r²SCAN run on LaAsO3 (R3m) finished: average volume per atom = 20.2 Å³/atom
rev-vdW-DF2 run on molybdenum oxydibromide (C2/m), under an applied pressure of 6 GPa finished: average volume per atom = 19.1 Å³/atom
SevenNet-0 (machine-learned potential) run on calcium fluoride (P63/mmc), under an applied pressure of 4 GPa finished: average volume per atom = 11.9 Å³/atom; vs expt.: CaF2 (Fm-3m) at ambient pressure: volume 13.59 Å³/atom (diffraction)
PBEsol run on MgScAl6 (P4/mmm), under biaxial strain of -0.5% in the (001) plane finished: average volume per atom = 17.1 Å³/atom
MS0 run on SrCuPb (P63/mmc) (remark: doubtful: it relaxed to a cell whose proportions differ from the given one's by over 8%) finished: average volume per atom = 27.8 Å³/atom
N12 run on Zn6GeO8 (Fm-3m), under an applied pressure of 6 GPa finished: average volume per atom = 12.8 Å³/atom
r²SCAN run on orthorhombic dinickel silicide, under biaxial strain of -0.75% in the (100) plane finished: average volume per atom = 10.6 Å³/atom; vs expt.: unstrained Ni2Si (Pnma): volume 10.92 Å³/atom (diffraction)
r²SCAN run on V2Pd3Au3 (Fmmm) finished: average volume per atom = 15.9 Å³/atom
r²SCAN run on Sr2ZnO2Cl2 (C2/m) finished: average volume per atom = 20.4 Å³/atom
rVV10 run on C12H12S4 (P21/c), under an applied pressure of 6 GPa (remark: doubtful: the cell isn't fully relaxed) finished: average volume per atom = 8.3 Å³/atom; vs expt.: C12H12S4 (P21/c) at ambient pressure: volume 10.66 Å³/atom (296 K, diffraction)
PBEsol run on V6SnPb (Pm-3) finished: average volume per atom = 15.0 Å³/atom
HSE06 run on Na2Li4UO6 (P-3m1) finished: average volume per atom = 13.2 Å³/atom